{"formula": "Hf2Au2InGa", "sg": "R3m", "case": "1 + 1 superlattice", "xc": "HSE12", "V/N [Å³/atom]": 20.9}
{"formula": "In₃P₂As", "sg": "#119", "xc": "hybrid DFT (HSE06)", "heat of formation [eV atom⁻¹]": -0.34}
{"formula": "KRbTiCl5", "sg": "Pmm2", "case": "2 + 2 superlattice", "xc": "DFT (r2SCAN)", "ρ_calc [g/cm^3]": 2.416, "⟨dNN⟩ [angstrom]": 2.669, "lattice parameter a [angstrom]": 4.774, "unit cell dimension b [angstrom]": 7.095, "unit-cell parameter c [angstrom]": 14.19, "average distance from Rb to its 10 nearest neighbors [angstrom]": 3.500}
{"formula": "CsBiTe₂", "sg": "#160", "xc": "DFT-PBEsol", "calculated E_gap [eV]": 1.03}
{"formula": "KNaNb2O6", "sg": "Pmma", "case": "2 + 2 superlattice", "xc": "SevenNet-0 (machine-learned potential)", "V/N [Å³/atom]": 13.1}
{"formula": "YCd3", "sg": "Fm-3m", "xc": "hybrid DFT (HSE06)", "calculated E_gap [eV]": 0.00}
{"formula": "molybdenum monoarsenide", "sg": "#109", "xc": "mBEEF", "DOS near EF (about ±0.4 eV) [states/eV per atom]": 0.623}
{"formula": "hcp Ni", "sg": "P63/mmc", "observed": "Ni (Fm-3m): ordered moment 0.62 μB (for Ni, neutron scattering)", "xc": "DFT (r2SCAN)", "DOS near EF (about ±0.4 eV) [states/eV per atom]": 1.516, "spin polarization near the Fermi level [%]": -81.58, "largest on-site spin moment [Bohr magnetons]": 0.738}
{"formula": "TiVB2", "sg": "Pmc21", "case": "2 + 2 superlattice", "xc": "TPSS", "remark": "doubtful: it includes the strain energy of another functional's geometry", "heat of formation [eV atom⁻¹]": -0.87}
{"formula": "Ba₃PtPd₄Au₄", "sg": "#12", "case": "1 + 1 superlattice", "xc": "r2SCAN+SOC", "DOS near EF (about ±0.4 eV) [states/eV per atom]": 0.312}
{"formula": "Cu₂AuGaSe₂S₂", "sg": "#111", "case": "2 + 2 superlattice", "xc": "DFT-PBEsol", "heat of formation [eV atom⁻¹]": -0.27}
{"formula": "Ta₂WFe", "sg": "#123", "xc": "MACE-MPA-0 (machine-learned potential)", "stiffness matrix element C44 [GPa]": 76.38, "highest Γ-point phonon frequency of the simulation cell [cm^-1]": 254.5, "Poisson's ratio (Hill)": 0.343, "longitudinal sound speed in the polycrystalline material [km/s]": 5.123, "transverse sound velocity vt of the polycrystalline aggregate [km/s]": 2.506, "ΘD (elastic) [K]": 333.8}
{"formula": "PtWSe₄", "sg": "#166", "case": "2 + 2 superlattice", "xc": "SCAN", "DOS near EF (about ±0.4 eV) [states/eV per atom]": 0.297}
{"formula": "Mo₂CoCu", "sg": "#25", "xc": "AM05", "DOS near EF (about ±0.4 eV) [states/eV per atom]": 0.806}
{"formula": "La₂FeRuAl₆", "sg": "#123", "case": "1 + 1 superlattice", "xc": "N12", "DOS near EF (about ±0.4 eV) [states/eV per atom]": 0.480}
{"formula": "Hf2AuAl", "sg": "I4/mmm", "xc": "DFT (r2SCAN)", "V/N [Å³/atom]": 18.6}
{"formula": "Sr₂MnZnO₂S₂", "sg": "#156", "xc": "PET-OMat-S (machine-learned potential)", "stiffness matrix element C44 [GPa]": 29.84, "Poisson's ratio (Hill)": 0.301, "longitudinal sound speed in the polycrystalline material [km/s]": 4.916, "transverse sound velocity vt of the polycrystalline aggregate [km/s]": 2.621, "ΘD (elastic) [K]": 319.4}
{"formula": "TiTaRe₂Mo₂", "sg": "#44", "case": "1 + 1 superlattice", "xc": "TM", "DOS near EF (about ±0.4 eV) [states/eV per atom]": 1.048}
{"formula": "SbRh₃", "sg": "#221", "xc": "HISS", "V/N [Å³/atom]": 14.7}
{"formula": "Zr₄Co₄NiPd", "sg": "#59", "case": "2 + 2 superlattice", "xc": "DFT-PBEsol", "DOS near EF (about ±0.4 eV) [states/eV per atom]": 1.056}
{"formula": "VFeNiPt", "sg": "#123", "case": "2 + 2 superlattice", "xc": "PBEsol+DMFT", "calculated E_gap [eV]": 0.00}
{"formula": "Sr2Y2CuAgSeSTe4", "sg": "Amm2", "case": "1 + 1 superlattice", "xc": "MACE-MPA-0 (machine-learned potential)", "ΘD (elastic) [K]": 220.0}
{"formula": "BaCaZn2Bi2H2", "sg": "Pm", "case": "1 + 1 superlattice", "xc": "DFT (r2SCAN)", "average electron effective mass [m_0]": 0.07}
{"formula": "Y₂Co₃RuSi₂Ge₂", "sg": "#25", "case": "1 + 1 superlattice", "xc": "PET-OMat-S (machine-learned potential)", "ΘD (elastic) [K]": 427.6}